Calculated properties

HgBi4Se7 (C2/m); r²SCAN+rVV10; bulk modulus 38 GPa
osmium disilicide (Cmce), (110) facet; r²SCAN+rVV10; semilocal electron affinity 3.92 eV; semilocal ionisation energy 5.04 eV
palladium phosphide sulfide (Pbcn); r²SCAN+rVV10; theoretical band gap 1.03 eV; vs measured: band gap = 1.45 eV
Cr3Ca5O12 (Pnma); hybrid DFT (HSE06); theoretical band gap 0.00 eV